Simulation summary

According to GLLB-SC, orthorhombic GaAl2Sb3 (Imm2, #44) has a calculated energy band gap of 1.33 eV.

In the lab, GaSb (F-43m) shows a band gap of 0.81 eV (zinc blende, 0 K, temperature-dependent photoluminescence). At the LDA level, gallium(III) antimonide (GaSb) (remark: doubtful: the gap is so narrow that the bands may be crossed or inverted) shows a calculated energy band gap of 0.13 eV.

At the LDA level, the (110) surface of CoPdGeSi (P4mm) (4.6 Å film) shows a calculated energy band gap of 0.00 eV.

At the PBE level, monoclinic ordered Hf0.125Zr0.875Si (C2, #5) shows a calculated energy band gap of 0.00 eV.

According to HSE06@PBE, monoclinic Al6P4SbAs (Cm, #8) has a calculated energy band gap of 1.75 eV.

According to PBE, orthorhombic TiTaS2 (Imm2, #44) has a calculated energy band gap of 0.00 eV.

Experiment gives bulk ScN (rock salt, Fm-3m) a band gap of 1.2 eV (ARPES). At the r²SCAN level, a (001) slab of B1 scandium mononitride (20.3 Å film) shows a calculated energy band gap of 0.31 eV.

At the HSEsol level, cubic AgLiS (F-43m, #216) shows a calculated energy band gap of 1.46 eV.

Experimentally, LaAl2 (Fd-3m) has a band gap of 0 eV (a metal, no gap). At the WC level, C15 lanthanum dialuminide shows a calculated energy band gap of 0.00 eV.

Experimentally, TiO2 (C2/m) has a band gap of 3.0 eV (TiO2 (B), n-type). At the HSEsol level, titania(B) shows a calculated energy band gap of 4.25 eV.

At the r²SCAN level, orthorhombic TiTaGe2Si2 (F222, #22) shows a calculated energy band gap of 0.00 eV.

According to HSE06+D3(BJ), Li2CdCl4 (Fd-3m) has a calculated energy band gap of 5.22 eV.

When bulk Ni (Fm-3m) is measured, the band gap is 0 eV (a metal, no gap). At the LDA level, a (110) slab of nickel (Ni) (3.7 Å film) shows a calculated energy band gap of 0.00 eV.

According to PBEsol, a two-dimensional structure of W2Zr2S6TeSe has a calculated energy band gap of 0.00 eV.

At the PBE level, a (100) slab of monoclinic TiTaGeSi3 (C2, #5) (6.4 Å film) shows a calculated energy band gap of 0.00 eV.

According to LDA, orthorhombic CoNi4Al5 (Cmmm, #65) has a calculated energy band gap of 0.00 eV.

As measured, PtO2 (P-3m1) has a band gap of 1.8 eV (nanostructure, quoted from Jin et al.). At the r2SCAN+rVV10 level, alpha-platinum(IV) oxide (P6_3mc, #186) shows a calculated energy band gap of 1.58 eV.

According to HSEsol, a two-dimensional structure of ordered Sb2Se0.5S2.5 has a calculated energy band gap of 1.79 eV.

According to HSE06@PBE, tetragonal Tl2ZnGeSe4 (I-42m, #121) has a calculated energy band gap of 0.73 eV.

According to PBE, a (110) slab of cubic lithium hydride (LiH) (Fm-3m, #225) (14.2 Å film) has a calculated energy band gap of 3.01 eV.

At the r2SCAN+D3(BJ) level, SiGe5N8 (I-4) shows a calculated energy band gap of 2.74 eV.

Experiment gives bulk TaSi2 (P6422) a band gap of 0 eV (a metal, no gap). According to LDA, the (11-20) surface of C40 TaSi2 (P6222) (8.7 Å film) has a calculated energy band gap of 0.00 eV.

In the lab, HfSiO4 (amorphous) shows a band gap of 6.0 eV. At the r²SCAN level, monoclinic hafnium orthosilicate (HfSiO4) (P2, #3) shows a calculated energy band gap of 5.28 eV.

According to PBEsol, a (100) film of FeAs2 (about 10 Å thick, with Bi for the outermost As) has a calculated energy band gap of 0.00 eV.